First-principles data

Crystal	Symmetry	experiment	Functional	Calculated band gap [eV]
ZnLaSbO	No. 129	-	HSE06 hybrid DFT	0.6
ordered Ta0.5Nb2.5Te2	No. 123	-	r2SCAN+rVV10	0.0
CaRbH2F	No. 123	-	HSE06 hybrid DFT	4.2
CsCl-type AuLu	-	band gap = 0 eV (CsCl type, a metal, no gap)	DFT-LDA	0.0
BiSbI4Cl2	No. 12	-	HSE06 hybrid DFT	2.0
Os5Re4Zr3	No. 156	-	r2SCAN meta-GGA	0.0
SrRuZnH6	R3m	-	HSE06 hybrid DFT	3.5
WScC2	No. 166	-	r2SCAN meta-GGA	0.0
AlLi2BS4	No. 82	-	HSE06 hybrid DFT	4.1
Ag3LiO2	No. 72	-	DD-r2SCANH with spin-orbit coupling	2.0
GaNaO2	No. 122	-	HSE06 hybrid DFT	4.5
GaNaGe2O6 pyroxene	-	-	HSE06 hybrid DFT	4.8
W2Na2O7	No. 2	-	HSE06 hybrid DFT	5.1
ZnMg2YN3	No. 194	-	DD-r2SCANH with spin-orbit coupling	2.4
rhombohedral LaGaO3	R-3c	LaGaO3 (Pnma): band gap = 4.4 eV	DD-RSH-CAM with spin-orbit coupling	6.5
BeNaAs	No. 194	-	HSE06 hybrid DFT	2.0